Task: estimate the DFT (LDA) result for Al3P2As (P3m1) (+2.25% shear strain between [11-20] and [1-100]) (remark: doubtful).
Answer: effective mass of electrons 0.32 m_0

Q: What does DFT (r2SCAN) give for tetragonal SnSi2 (tin silicide) (#119) ((110) in-plane biaxial strain of +1.6%)?
A: The ε_⊥ (normal to the (110) plane) is -1.292 %.

Task: estimate the PET-MAD-S 1.6 (machine-learned potential) result for trigonal Cs2NaF3 (cesium sodium fluoride) (#164).
Answer: lowest zone-center optical phonon frequency (negative if imaginary) 46.86 cm⁻¹

Q: What does AM05 give for tetragonal GeO2?
A: The mean atomic volume is 9.4 Å^3/atom.
In experiments on it, the volume is 9.26 Å³/atom (diffraction).

Task: estimate the DFT (r2SCAN) result for orthorhombic Ba3Ti2SnO9 (barium titanium tin oxide) (#65) (uniaxial [100] strain of +2.4%, laterally clamped).
Answer: effective mass of electrons 2.18 m_0

Q: What does DFT-PBEsol give for orthorhombic Ti4Ta4CN7 (#38)?
A: The electronic DOS in a window of about ±0.4 eV centered on the Fermi energy is 0.404 states/eV per atom.

Task: estimate the Stillinger-Weber (force field) result for monoclinic ordered HgS0.5Se0.5 (#8).
Answer: bulk elastic modulus 59 GPa

Task: estimate the WC result for tetragonal ordered Ge2.5Si0.5N4 (#82) ((001) in-plane biaxial strain of +2%).
Answer: effective mass of electrons 0.25 m_0

Q: What does HSE06@PBE give for tetragonal BaSr2Zr3O9 (barium strontium zirconium oxide) (#123)?
A: The calculated electronic band gap is 5.12 eV.

Q: What does DFT-PBE give for hexagonal CsLuMn2O6 (cesium lutetium manganese oxide) (#187) (at p = 1.5 GPa)?
A: The volume change is -1.729 %.

Q: What does PET-OMAD-S (machine-learned potential) give for cubic perovskite SrTiO3 ((110) in-plane biaxial strain of +2.4%)?
A: The lowest zone-center optical phonon frequency (negative if imaginary) is -191.5 cm⁻¹.

Task: estimate the r2SCAN+rVV10 result for AlBNAs (P-6m2).
Answer: mean atomic volume 16.9 Å^3/atom